{"formula": "wurtzite BP", "sg": "P63mc", "case": "+0.8% biaxial strain in the (11-20) plane", "xc": "PBEsol on HSE06 bands + spin-orbit coupling", "hole mobility perpendicular to the strained plane at 300 K [cm²/Vs]": 4925, "experiment": "BP (F-43m): hole mobility = 500 cm²/(V s) (1e+18 carriers per cm³, 295 K)"}